We ran TPSS on a 2D sheet of BiSbTe₃ (εyy = +1.5%, other strain components zero, y in-plane and ⊥ shortest lattice vector) and found that its theoretical smallest direct gap is 1.024 eV.
When cubic perovskite SrTiO₃ (biaxially strained by +4.5% in the (001) plane) is calculated with GGA-PBEsol (remark: without LO-TO splitting), the highest Γ-point phonon frequency is 532 cm⁻¹. Experiment gives unstrained SrTiO3 (cubic perovskite, Pm-3m) a highest zone-centre phonon of 546 cm⁻¹ (earlier experimental reports).
We ran GGA-PBE on MoN (molybdenum nitride) in I4/mmm, No. 139 (remark: doubtful: it includes the strain energy of another functional's geometry) and found that its E_f is -0.14 eV atom⁻¹. Measurements on MoN (phase not stated) find a formation enthalpy of -17 kcal/mol, or -0.369 eV/atom.
We ran PBE+D3(BJ) on Mo4S3Se3Te2 in P3m1 (+2.4% biaxial strain in the (0001) plane) and found that its strain perpendicular to the (0001) plane is -0.927 %.
We ran GGA-PBEsol on ordered NaMnAs₀.₅Sb₀.₅ in P4mm, No. 99 (uniaxially strained by +2.4% along [110]) (remark: doubtful: the gap is so narrow that the bands may be inverted) and found that its me* is 2.02 m0.
When Ba₂FeReO₆ (barium iron rhenium oxide) in I4/mmm, No. 139 is calculated with PBE+U, the net spin moment is 0.30 μ_B/atom. As measured, it has a saturation moment per atom of 0.3 μB (high-field magnetization).
When Sr₂BiNbO₆ (strontium bismuth niobium oxide) in I4/m, No. 87 is calculated with AM05, the me* is 0.57 m0.
When rock-salt GeS in Fm-3m is calculated with LDA, the volume per atom is 18.5 Å³ per atom. Experimentally, GeS (Pnma) has a volume of 20.48 Å³/atom (diffraction).